Simulation summary

With HSE06@PBE, we obtain for a sheet of MoW2S4Se2 (Cm, #8) (1 layer thick) a calculated smallest direct gap of 2.325 eV.

With LDA, we obtain for the (11-20) surface plane of ordered Cd0.4Zn0.6S0.6Se0.4 (R3m, #160) (film 5.9 angstroms in thickness) a calculated smallest direct gap of 2.010 eV.

Calculations on the (10-10) surface of B6N3As2P (P31m) (8.9 Å film) with PBE yield a calculated smallest direct gap of 0.982 eV.

With GLLB-SC, we obtain for a (0001) film of SrCd2P2 (about 15 Å thick (on the ordered crystal's own axes), with Pb for the outermost Cd) a calculated smallest direct gap of 1.159 eV.

With PBE, we obtain for the (010) surface plane of HfSiO4 (Cmmm, #65) (film 16.3 angstroms in thickness) a calculated smallest direct gap of 1.542 eV.

Calculations on MgGeAs2 (I-42d) with PBE+D3 yield a calculated smallest direct gap of 0.729 eV.

Experiment gives InTe (P63/mmc) a band gap of 1.8 eV (film, 2 layers, scanning tunnelling spectroscopy). With LDA, we obtain for a sheet of InTe (P63/mmc, #194) (2 layers thick) a calculated smallest direct gap of 1.090 eV.

With LDA, we obtain for a sheet of ordered Hf0.8Zr0.2Se2 (C2/m, #12) (1 layer thick) a calculated smallest direct gap of 0.577 eV.

Calculations on a sheet of MoSeS (C2/m) (1 layer) with r²SCAN+rVV10 yield a calculated smallest direct gap of 1.688 eV.

Calculations on ordered In0.5Al0.5As0.5Sb0.5 (P3m1, #156) with r2SCAN yield a calculated smallest direct gap of 0.349 eV.

Calculations on the (10-10) surface plane of ordered Ge0.75Si0.25 (P63mc, #186) (6.9 Å layer with hydrogen surface passivation) with PBEsol yield a calculated smallest direct gap of 1.047 eV.

With HSE06, we obtain for ordered Hg0.5Zn0.5Se (P3m1, #156) a calculated smallest direct gap of 0.761 eV.

Calculations on the (111) surface plane of vacancy-ordered double perovskite PtK2Br6 (film 6.1 angstroms in thickness) with HSE06@PBE yield a calculated smallest direct gap of 2.668 eV.

Calculations on the (10-10) surface plane of YLaO3 (R32, #155) (film 3.5 angstroms in thickness) with HSE06@PBE yield a calculated smallest direct gap of 4.805 eV.

In the lab, bulk SnS2 (CdI2 type (C6), P-3m1) shows a smallest direct gap of 2.88 eV (direct transition, optical absorption). Calculations on a sheet of 2H-SnS2 (P-3m1, #164) (3 layers thick) with HSE06@PBE yield a calculated smallest direct gap of 2.507 eV.

As measured, bulk HfO2 (monoclinic, P21/c) has a smallest direct gap of 5.61 eV (powder, 300 K, diffuse reflectance). With PBE0@PBE, we obtain for the (010) surface plane of monoclinic HfO2 (film 7.8 angstroms in thickness) a calculated smallest direct gap of 4.134 eV.

Calculations on the (100) surface plane of AgLi2Sb (Cmcm, #63) (film 12.1 angstroms in thickness) with revPBE+D3(BJ) yield a calculated smallest direct gap of 0.449 eV.

Calculations on HfOS (P213, #198) with HSE06@PBE yield a calculated smallest direct gap of 4.872 eV.

When bulk CaF2 (Fm-3m) is measured, the smallest direct gap is 12.1 eV (far-UV reflectance). With HSE06@PBE, we obtain for the (010) surface of CaF2 (Pmc21) (12.5 Å film) a calculated smallest direct gap of 8.025 eV.

Calculations on a sheet of ordered W0.5Mo0.5O3 (Pmc21, #26) (2 layers thick) with rev-vdW-DF2 yield a calculated smallest direct gap of 1.628 eV.

With HSE06@PBE, we obtain for ordered GeS0.5Se0.25Te0.25 (Pm, #6) a calculated smallest direct gap of 0.951 eV.

With HSE06@PBE, we obtain for the (100) surface of Cd2ZnTe3 (Imm2) (8.9 Å film) a calculated smallest direct gap of 2.233 eV.

Calculations on the (100) surface plane of Mg3SSe2 (I-4m2, #119) (film 8.3 angstroms in thickness) with HSE06@PBE yield a calculated smallest direct gap of 3.821 eV.

When bulk AlN (P63mc) is measured, the band gap is 6.19 eV (7 K). With HSE06@PBE, we obtain for the (11-20) surface plane of AlN (film 7.8 angstroms in thickness) a calculated smallest direct gap of 3.947 eV.